Computed values

At the HSE06 hybrid DFT level, Zn3SeTe2 [No. 156] shows a computed energy band gap of 1.63 eV.
At the PBEsol+D3 level, ordered Cd0.5Zn0.5Te [No. 156] shows a computed energy band gap of 0.89 eV.
According to PBE0@PBE, ZrPtS4 [No. 10] (+2% [001] uniaxial strain) has a computed energy band gap of 1.78 eV.
According to vdW-DF-C09, Hf3Zr2N5 [R-3m] has a computed energy band gap of 0.00 eV.
At the HSE06@PBE level, m-ZrO2 shows a computed energy band gap of 5.58 eV. Measurements on it find a band gap of 5.5 eV.
At the LDA+SOC level, ordered Ta0.5Nb0.5P [No. 187] shows a computed energy band gap of 0.00 eV.
At the SCAN level, ordered Mg0.5Cd0.25Zn0.25O [No. 156] ((11-20) plane strained biaxially by -1%) shows a computed energy band gap of 1.36 eV.
At the mBJ level, LaYO3 [No. 156] ((10-10)-plane biaxial strain: +4.5%, cell clamped out of plane) shows a computed energy band gap of 4.59 eV.
According to PBEsol+D3, Bi2SbTe3 [No. 156] (-1.2% [1-100] uniaxial strain) has a computed energy band gap of 0.00 eV.
According to LDA (VWN), TaS2 [No. 166] has a computed energy band gap of 0.00 eV.
According to TPSS, In5BP2As4 [P1] (remark: doubtful: the gap is so narrow that the bands may be crossed or inverted) has a computed energy band gap of 0.14 eV.
At the r²SCAN0 level, rutile MnF2 [No. 136] shows a computed energy band gap of 6.14 eV. Measurements on MnF2 (P42/mnm) find a band gap of 9.0 eV (rutile).
At the DFT-LDA level, Au3Cu3Sn2 [No. 38] shows a computed energy band gap of 0.00 eV.
At the DFT (PBE) level, InAl2N3 [No. 8] shows a computed energy band gap of 1.68 eV.
At the LAK level, ordered SnS0.5Se0.5 [No. 166] (at the lattice parameters of Ge2SSe) shows a computed energy band gap of 0.00 eV.
At the PBE+SOC level, a sheet of Bi2SSeTe shows a computed energy band gap of 0.38 eV.
At the DFT-LDA level, TiPS3 [No. 148] shows a computed energy band gap of 0.00 eV.
At the DFT (PBE) level, CsLaNi4As4 [C2/m] shows a computed energy band gap of 0.00 eV.
According to HSE06 hybrid DFT, BN [No. 187] ((0001) plane strained biaxially by +3%) has a computed energy band gap of 5.51 eV. In the lab, unstrained BN (P-6m2) shows an optical gap of 6.04 eV (deep-UV cryogenic micro-photoluminescence of the exciton).
According to DFT (PBEsol), Pt3NiGe2Si2 [Pm] (-4.5% biaxial strain in the (001) plane) has a computed energy band gap of 0.00 eV.
At the DFT-LDA level, Bi2Sb2S3Te3 [Cm] (remark: doubtful: the gap is so narrow that the bands may be crossed or inverted) shows a computed energy band gap of 0.10 eV.
According to r2SCAN meta-GGA, Zn2InAlO5 [No. 194] has a computed energy band gap of 2.18 eV.
According to GFN1-xTB (tight binding), LiTi3S6 [No. 164] ((0001)-plane biaxial strain: +3%, cell clamped out of plane) (remark: doubtful: it relaxed to a cell whose proportions differ from the given one's by over 8%) has a computed energy band gap of 0.00 eV.
According to DFT-LDA, TiSnS4 [No. 156] (under an applied pressure of 1.5 GPa) (remark: doubtful: the gap is so narrow that the bands may be crossed or inverted) has a computed energy band gap of 0.07 eV.
According to HSE06@PBE, Zn6S5Se [No. 115] has a computed energy band gap of 3.09 eV.
According to HSE06@PBE, ordered Mg0.75Zn0.25O [No. 123] has a computed energy band gap of 4.55 eV.
According to LDA+U, MoVP2Cl2 [No. 187] has a computed energy band gap of 0.00 eV.
According to mBJ, Na2MgSn [No. 194] ((0001) plane strained biaxially by -1.5%) has a computed energy band gap of 0.36 eV.
According to DFT-LDA, ordered Sc0.5Ga0.5N [No. 227] has a computed energy band gap of 1.26 eV.
According to DFT (PBEsol), Tl3AsS3 [No. 160] ((11-20) plane strained biaxially by +2%) has a computed energy band gap of 0.84 eV.
According to DFT (PBEsol), MnCoNi6 [No. 123] ((001) plane strained biaxially by -0.8%) has a computed energy band gap of 0.00 eV.
According to DFT (PBEsol), Mn2NAs [No. 187] has a computed energy band gap of 0.00 eV.